Simulation summary

pentaniobium trisilicide (Nb5Si3) in P6_3/mcm, hexagonal / GGA-PBE / lattice constant a 7.565 Å / lattice constant c 5.273 Å / density 6.975 g/cm³ / mean distance to the nearest neighbour 2.614 Å / shortest distance from Nb to its first shell of neighbours 2.606 Å / longest distance from Nb to its first shell of neighbours 3.280 Å; vs experiment: a = 7.536, c = 5.248 Å (γ, Mn5Si3 type (D88)), density = 7.05 g/cm³ (hexagonal, stabilized by carbon, nitrogen and boron)
B2 Co1 Mn1 Ni2 in Fmm2, orthorhombic / MACE-MPA-0 (machine-learned potential) / formation energy -0.28 eV per atom
B7 In1 N8 in Cm, monoclinic / HSE06@PBE (remark: doubtful: the step to a band edge, which was taken from another method's bands, may not hold here) / computed band gap 0.25 eV
Pd1 Pt1 S2 Se2, two-dimensional structure, uniaxial strain of +0.5% parallel to the shortest primitive vector / PW91 / energy relative to the unstrained cell 0.212 meV/atom / uniaxial stress, positive in tension 0.247 N/m
GaSBr, sheet, on the lattice of CrSBr / GGA-PBE / electron effective mass 0.63 electron masses
Zr2S3Se, sheet / r2SCAN meta-GGA / ionization energy 6.48 eV
N4 Nb2 Ta1 Zr1 in P2/m, monoclinic, under 2.5 GPa pressure / LAK / density of states within about 0.2 eV of the Fermi level 0.397 states/eV per atom
CdZn3S4 in P3m1, +2.4% uniaxial strain along [1-100] / GGA-PBEsol / computed smallest direct gap 1.457 eV; vs experiment: Cd0.25Zn0.75S (alloy, P63mc): band gap = 3.2 eV (film, optical absorption)
Pb1 Si2 in P3m1, trigonal, cell parameters taken from SnSi2 / GGA-PBE / density of states within about 0.4 eV of the Fermi level 0.278 states/eV per atom
Cr3InN4 in Pm-3m / SevenNet-l3i5 (machine-learned potential) (remark: not the ground state; without LO-TO splitting) / highest zone-center phonon 589 cm⁻¹
ordered Ta0.25Nb0.75Sb in Pmm2, orthorhombic / GGA-PBE / volume 21.4 Å³ per atom
boron nitride (BN) in F-43m, cubic / GFN1-xTB (tight binding) / electron effective mass 0.92 electron masses
cesium calcium bromide (CsCaBr3) in P6_3/mmc, hexagonal / GGA-PBEsol / mean electronic relative permittivity 3.055 / long-wavelength refractive index (mean over directions) 1.748 / birefringence (extraordinary less ordinary index) 0.015
CuPt-ordered InGaP2 in R3m / GGA-PBEsol / lowest optical phonon at the zone centre (negative if imaginary) 62.99 cm⁻¹
CdHgSSe in P3m1 / MACE-MPA-0 (machine-learned potential) / shear modulus (Hill average) 13.74 GPa / Young's modulus (Hill average) 37.29 GPa / elastic constant C11 60.85 GPa / elastic constant C12 35.41 GPa / elastic constant C13 29.98 GPa / elastic constant C33 79.32 GPa
Au1 Cu1 Ni4 Sn2 in Amm2, orthorhombic, uniaxial [100] strain of +1%, laterally clamped / GGA-PBEsol / density of states within about 0.2 eV of the Fermi level 0.589 states/eV per atom / energy relative to the unstrained cell 1.007 meV/atom / uniaxial stress, positive in tension 2.480 GPa
Se1 Te1 V1, two-dimensional structure / GGA-PBEsol / largest spin moment on one atom 0.814 μB
RuCo in Cmmm / MACE-MPA-0 (machine-learned potential) / energy relative to the CuPt type structure 191.5 meV/atom
Cu1 O4 Sn3 in P4mm, tetragonal, +4.5% (100) biaxial strain / DFT-LDA / volume 16.3 Å³ per atom
ordered Ga0.75Al0.25As in Pm, monoclinic, +1% (001) biaxial strain / HSE06@PBE / computed band gap 1.35 eV; vs experiment: Ga0.75Al0.25As (alloy, F-43m): band gap = 1.81 eV (film, 300 K, direct, reflectivity)
Hf2 Si6 Ti1 in C222, orthorhombic / PET-OMAD-S (machine-learned potential) (remark: without LO-TO splitting) / highest zone-center phonon 362 cm⁻¹
P2 Ta1 V1 in Pmm2, orthorhombic / PET-MAD-S 1.6 (machine-learned potential) / volume 14.5 Å³ per atom
C3 Ge1 Sn4 in R3m, rhombohedral, +0.8% (0001) biaxial strain / rev-vdW-DF2 / density of states within about 0.2 eV of the Fermi level 0.195 states/eV per atom
B1 N2 Sb1 in C2/m, monoclinic, under biaxial strain of +2.4% in the (100) plane, other dimensions fixed / rVV10 / mean distance to the nearest neighbour 1.643 Å / shortest distance from Sb to its first shell of neighbours 2.051 Å / longest distance from Sb to its first shell of neighbours 2.151 Å
copper cobalt tin sulfide (Cu2CoSnS4) in Fmm2, orthorhombic, ε_[001] = +2%, uniaxial / GGA-PBEsol / volume 18.8 Å³ per atom; vs experiment: unstrained Cu2CoSnS4 (I-42m): volume = 19.63 Å³/atom (diffraction)
Co2 Fe3 Mn7 in P-4m2, tetragonal / MACE-MPA-0 (machine-learned potential) / shear modulus (Hill average) 91.97 GPa / Young's modulus (Hill average) 225.0 GPa / elastic constant C11 208.2 GPa / elastic constant C12 109.2 GPa / elastic constant C13 99.57 GPa / elastic constant C33 188.4 GPa
Br1 C1 I1 La2 N1, two-dimensional structure / GGA-PBEsol / density of states within about 0.2 eV of the Fermi level 0.241 states/eV per atom
β-indium(III) iodide, under biaxial strain of +3% in the (001) plane, other dimensions fixed / rev-vdW-DF2 / energy relative to the unstrained cell 3.963 meV/atom / mean in-plane stress, positive in tension 0.447 GPa
InAlO3 in C2/m / DFT-LDA / formation energy -2.58 eV per atom
Ba1 Co1 F4 in Cmc2_1, orthorhombic / PBE+U / largest spin moment on one atom 2.780 μB; vs experiment: ordered moment = 3.4 μB (for Co, 4.7 K)
ordered GeS0.5Se0.5, two-dimensional structure / HSE06 hybrid DFT / electron affinity 3.12 eV
Ba2ScTaO6 in Pmm2 / r2SCAN meta-GGA / lattice constant a 4.104 Å / lattice constant b 8.323 Å / lattice constant c 4.130 Å / density 7.023 g/cm³ / mean distance to the nearest neighbour 2.160 Å / shortest distance from Ba to its first shell of neighbours 2.796 Å